Formula, Symmetry, System, Method, Remark, Result, observed
monoclinic (P21/c) Hf0.5Zr0.5O2 with Zn on 3.12% of the cation sites and compensating vacancies on 1.56% of the O sites, -, "clamped to the polar phase's (001) plane at +2% biaxial strain, in its own lowest orientation, one quasi-random Zr16Hf15ZnO63 cell", LDA, not checked against measurements, "mean static permittivity (at fixed strain) 18.2; static permittivity normal to the film (at fixed strain, with its long axis in the film's plane and its twofold axis in the film's plane) 20.5; mean optical permittivity 5.08; lowest principal static permittivity (at fixed strain) 15.4; middle principal static permittivity (at fixed strain) 18.6; highest principal static permittivity (at fixed strain) 20.6", -
the gas-phase oxidative addition Ru(C2H5)Cp(CO) + Si2H6 → Ru(C2H5)(SiH3)2Cp(CO), -, -, r2SCAN-D4//ωB97X-D3(BJ), the same calculation in ωB97M-V missed its lab check on activation energies, "activation enthalpy at 298 K (from separated reactants, singlet path) 38.2 kJ/mol", -
"bare W(110) vs. methylated amorphous SiO2 standing in for SiOCH, σ(Si-CH3) = 2.8 nm⁻², σ(OH) = 1.4 nm⁻²", -, "initial uptake of bis(ethylcyclopentadienyl)ruthenium after the inhibitor (dimethylamino)trimethylsilane (100 Pa; a full layer wherever it stays), 10 Pa precursor partial pressure", transition-state theory on r2SCAN+rVV10 (no better than guessing on published processes), "this method missed its lab check on sticking probabilities; first steps on ideal surfaces, not a film's selectivity; one patch of a glass that a learned potential made; the slab may have a lower form; this approach missed its lab check on selectivity; uptake on W(110) may be too high", log10 of the uptake rate on W(110) over that on SiOCH (150 °C) 15.8; log10 of the uptake rate on W(110) over that on SiOCH (250 °C) 11.6; log10 of the uptake rate on W(110) over that on SiOCH (350 °C) 9.0, -
a-HfO2-coated a-In3GaZn2O8, -, Hf atom (bonded to 6 O at 1.99 to 2.25 Å; 2.4 Å from the defect's centre; 0.5 Å into the amorphous HfO2 from the interface) at an O vacancy (charge 0; 1.6 Å into the amorphous In3GaZn2O8 from the interface) in a stack, r2SCAN ΔSCF on HSE06 geometries, atoms' shifts narrowly missed their lab check; one small model of the interface; the frozen core made Hf's shifts 21% too large in test molecules, core-level Hf 4f binding-energy shift (relative to the mean line inside the amorphous HfO2 without the defect) 0.06 eV, -
"AlN(10-10) surface carrying 8.6 adsorbed fluorine atoms per nm², with no adsorbates beforehand", -, A = 0.93 nm² per surface cell, r2SCAN+rVV10, "a rebuilt layer, which a real surface needn't reach; from a provisional projection", mean F-Al ICOHP (added F bonded to 2 Al) -4.95 eV; mean F-Al bond order ICOBI (added F bonded to 2 Al) 0.37, -
"Si(001)-(2×1):Br surface, apart from the reacting sites", -, "reaction AsH3(g) → AsH2* + H* (dissociative adsorption) at the two atoms of one dimer (bare Si and bare Si), lateral cell area of 2.36 nm²", HSE06-D3(BJ)//r2SCAN+rVV10 with a ωB97M-V cluster correction, not checked against measurements, adsorption energy before reaction (negative if bound) -1.26 eV; reaction energy (from the separated reactants to the product) -2.71 eV, -
AlI adsorbed on Al/Ir-terminated IrAl(110), -, -, detailed balance with unit sticking on RPBE//rev-vdW-DF2, the same calculation in rev-vdW-DF2 missed its lab check on binding energies, log10 of the desorption rate constant in s⁻¹ (200 °C) -14.8; log10 of the desorption rate constant in s⁻¹ (300 °C) -9.4; log10 of the desorption rate constant in s⁻¹ (400 °C) -5.6, -
low-density a-InGaZnO4 (ρ = 5.24 g/cm³), -, "In atom (bonded to 5 O; 3.73 Å from the defect) at interstitial H (charge -1; as H on metal; nearest metals Zn at 1.7 Å, Zn at 1.8 Å, Zn at 3.5 Å, Ga at 3.6 Å and In at 3.7 Å)", r²SCAN, "not checked against measurements; a learned potential made the glass; usually not the lowest form at this charge; includes a lasting rearrangement of the glass; without the cell's charged background, about 0.2 eV higher per unit of positive charge; with the core hole its sign may differ", initial-state In 1s binding-energy shift (relative to its element's mean in the defect-free film) 0.14 eV; initial-state In 1s binding-energy shift (relative to the same atom without the defect) -0.22 eV, -
the reaction Mo(CH2CHCH2)Cp(CO)2* → Mo(CH2CHCH)Cp(CO)2* + H* on Mo(110) precovered with 1.1 (Cp) per nm², -, 1.75 nm² cell, harmonic transition-state theory on rev-vdW-DF2, "this method missed its lab check on clean surfaces' barriers; it may split as it lands; may be too fast, as any rise to the separated fragments isn't counted", log10 of the forward rate constant in s⁻¹ (200 °C) 8.3; log10 of the forward rate constant in s⁻¹ (300 °C) 9.2; log10 of the forward rate constant in s⁻¹ (400 °C) 9.8, -
"thermal ALD, film: NbSi2, starting surface: NbSi2(10-12), Si-terminated, pulse sequence: Nb(CH3O)5, SiH3N(CH3)2", -, "doses: 10 Pa for 2 s then 100 Pa for 10 s, with 5 s purges", a mean-field microkinetic model on optB88-vdW//rev-vdW-DF2 (worse than guessing on published processes), "this model missed its lab check; growth from the precursor alone may be false; the model has no sink for the precursor's carbon, so any that stays limits growth; saturation is unsure, as dense layers rebuild the surface; no growth of NbSi2, with solid C favoured; that may be false, as this functional puts deposition too far uphill", net Nb growth per cycle (300 °C) 0.00 atoms/nm²; net Si growth per cycle (300 °C) 0.00 atoms/nm², -
gas-phase elimination of an atomic fluorine anion from InF2Cl⁻ to leave InFCl, -, -, ωB97M-V//ωB97X-D3(BJ), not checked against measurements, dissociation energy at 0 K 3.54 eV, -
polar Pca2₁ phase of ZrO2 with 3.12 cat.% Mg and 6.25 cat.% Ta, -, "relaxed lattice parameters and positions (zero stress), one Zr29Ta2MgO64 SQS, no configurational averaging", PBEsol, not checked against measurements, mean optical permittivity 5.52, -
amorphous ternary oxide containing indium and gallium in a mole ratio of 1 to 2, -, "O atom (bonded to 1 In and 2 Ga; 3.56 Å from the defect) at interstitial H (charge -1; as a hydroxyl; nearest metals In at 2.4 Å, In at 2.7 Å, In at 2.7 Å, In at 2.8 Å and In at 3.0 Å)", r²SCAN, "such values missed their lab check; a learned potential made the glass; it may ionize in a larger cell; metals trap two of the electrons, and in HSE06 such forms are almost never as stable as charge +1; includes a lasting rearrangement of the glass", quadrupole coupling C_Q of ¹⁷O 5.38 MHz; field-gradient asymmetry η 0.39, -
interstitial H near the interface of amorphous HfO2 on amorphous InGa3Zn2O8, -, "4.9 Å into the amorphous InGa3Zn2O8 from interface 1, bonded to 1 O at charge +1, bonded to 1 Ga + 1 Zn at charge -1", r²SCAN, one site in one model; a metastable level in HSE06; the glass itself may hold the carrier; a charge may be bound only by the small cell; the same calculation in HSE06 missed its lab check, transition level above valence band of amorphous InGa3Zn2O8 (0/-1) 0.80 eV, -
the Σ5 (430)/(100)[001] asymmetric tilt grain boundary in fcc Au, -, -, PBEsol, the same calculation in r2SCAN missed its lab check, grain boundary energy 0.533 J/m², -
copper dialuminide (CuAl2), I4/mcm, Fe replacing Al, PBEsol on r2SCAN geometries, not checked against measurements, solution energy (against bulk Fe and bulk Al) 0.94 eV, -
zinc-blende indium antimonide, -, Cu replacing In, HSE06, a further charge may be stable; a charge may not be stable; this method missed its lab check, lowest stable charge -2 e, -
reaction Ru(EtCp)2* → Ru(cyclo[C(CHCH3)CHCHCHCH])(EtCp)* + H* on Ru(0001) precovered with 3.8 NH per nm², -, lateral cell area: 1.59 nm², harmonic transition-state theory on rev-vdW-DF2, "this method missed its lab check on clean surfaces' barriers; any barrier to entering the layer is left out; may be too fast, as any rise to the separated fragments isn't counted", "log10 of the reaction probability per collision from the gas (300 °C, if the layer doesn't block it) -0.8", -
"Cl atom transfer from adsorbed SiCl3 to the Si-terminated (112) surface of tetragonal WSi2, leaving SiCl2*", -, -, RPBE//rev-vdW-DF2, -, activation barrier from the adsorbed reactant 0.62 eV, -
amorphous SiO2 with 4.1 Si-CH3 per nm², -, "Co atom (in a molecule with no bond to the surface; bonded to 5 C and Co; one of 2 alike) of intact adsorbed dicobalt hexacarbonyl tert-butylacetylene, coverage 0.69 per nm²", r2SCAN on r2SCAN+rVV10 geometries, "one small patch, and a learned potential made the glass", "Bader charge of Co (ground state) 0.55 e; Bader charge of Co (with the core hole, counting its charge) 0.39 e; adsorbate's gain of Bader electrons with the core hole (which overstates the charge transfer) 0.04", -
AuBe, P213, r2SCAN structure, LAK, -, ballistic conductance per area (across the (001) plane) 0.557 ×10¹⁵ S/m²; ballistic conductance per area (across the (110) plane) 0.556 ×10¹⁵ S/m²; ballistic conductance per area (across the (111) plane) 0.566 ×10¹⁵ S/m², -
rhodium(III) iodide (RhI3), C2/m, -, RPBE//rev-vdW-DF2, on a k-mesh that can miss the band edges, calculated band gap 0.96 eV, optical gap 1.2 eV (powder)
freestanding anatase (I41/amd) TiO2 (101) slab with 4 cation layers, -, "2×1 in-plane cell, uptake of 2 NH3 per face per 39 Å²", PBEsol on r2SCAN+rVV10 geometries, not checked against measurements; sensitive to the arrangement of H, magnitude of the difference between its faces' vacuum levels 0.01 eV, -
amorphous 10:1:1 indium-gallium-zinc oxide, -, "In atom (bonded to 6 O; 3.32 Å from the defect) at interstitial H (charge -1; as a hydroxyl; nearest metals Zn at 2.5 Å, In at 2.6 Å, In at 2.6 Å, In at 3.0 Å and In at 3.3 Å)", HSE06 on r2SCAN geometries, "such values missed their lab check, which had only other elements; a learned potential made the glass; it may ionize in a larger cell; metals trap two of the electrons, and in HSE06 such forms are almost never as stable as charge +1; the sign means little, as η is near 1", quadrupole coupling C_Q of ¹¹⁵In 206 MHz, -
zinc-blende BP, F-43m, "interstitial Si, charge +2, no free-carrier scattering", r2SCAN + T-matrix and Boltzmann transport, this method missed its lab check on dopants that give free carriers, lattice thermal conductivity at 300 K (1e17 defects/cm³) 471 W/(m K); lattice thermal conductivity at 300 K (1e18 defects/cm³) 455 W/(m K); lattice thermal conductivity at 300 K (1e19 defects/cm³) 366 W/(m K); lattice thermal conductivity at 300 K (1e20 defects/cm³) 195 W/(m K); lattice thermal conductivity at 300 K (1e21 defects/cm³) 77.8 W/(m K), -
"CH4 adsorbed on GaN(0001), with NH2 on three in four of the top Ga atoms and NH3 on the rest", -, "coverage 0.95 per nm², intact", r2SCAN+rVV10, not checked against measurements; the slab has an unscreened polarization field, adsorption energy (negative if bound) -0.14 eV, -
polar orthorhombic (Pca21) HfO2 with Ce on 6.25% of the cation sites, -, "(111) film at +3% biaxial strain, one quasi-random Hf30Ce2O64 cell, uniform polarization reversal with the polar and spacer layers swapping roles", r²SCAN, the same calculation in r2SCAN+rVV10 missed its lab check; real films switch at far lower fields, intrinsic coercive field from the path's steepest slope (forward) 9.6 MV/cm; intrinsic coercive field from the path's steepest slope (backward) 9.9 MV/cm, -
gaseous TiCpMe2, -, name: (cyclopentadienyl)dimethyltitanium, ωB97M-V//ωB97X-D3(BJ), -, Ti 3d share of the orbital emptied by vertical ionization 82 %; Ti 4s share of the orbital emptied by vertical ionization 8 %; C 2p share of the orbital emptied by vertical ionization 6 %; root-mean-square radius of the orbital emptied by vertical ionization 1.2 Å, -
wurtzite Al0.67Sc0.33N with Ca on 8.33% of the cation sites and O on 8.33% of the anion sites, -, "fully relaxed, single Al28Sc16Ca4N44O4 SQS, single domain", r2SCAN+rVV10, not checked against measurements, "piezoelectric constant e33 2.39 C/m²; piezoelectric constant e31 -0.72 C/m²; piezoelectric constant e15 -0.32 C/m²; piezoelectric constant e31,f of a clamped film -2.28 C/m²", -
reaction CoF(NH2)(g) → CoF(g) + NH2(g), -, -, ωB97M-V//ωB97X-D3(BJ), not checked against measurements; a ground state's spin is unsure; spin-contaminated, bond dissociation energy at 0 K 3.44 eV, -
an intermediate of the gas-phase ligand exchange BCl3 + AlH(CH3)2 → BHCl2 + Al(CH3)2Cl, -, "singlet, with both the old and the new bonds", ωB97X-D3(BJ), -, Al-Cl distance (bond that the reaction forms) 2.25 Å; Al-Cl Mayer bond order (bond that the reaction forms) 0.68, -
amorphous 1:2:1 indium-gallium-zinc oxide, -, "O atom (neighbours Ga at 1.85 Å (which has 3 O), Ga at 1.85 Å (4 O), Zn at 2.00 Å (4 O); 2.86 Å from the defect) at an O vacancy (charge +1; the missing O was bonded to 1 In, 2 Ga and 1 Zn; nearest metals Ga at 1.8 Å, Zn at 2.3 Å, Ga at 2.4 Å, In at 2.5 Å and Ga at 3.6 Å)", r²SCAN, not checked against measurements; a learned potential made the glass; this form is never the stable one in HSE06, isotropic ¹⁷O hyperfine coupling -47.5 MHz; principal ¹⁷O hyperfine value (smallest in size) -34.6 MHz; principal ¹⁷O hyperfine value (middle in size) -34.7 MHz; principal ¹⁷O hyperfine value (largest in size) -73.3 MHz, -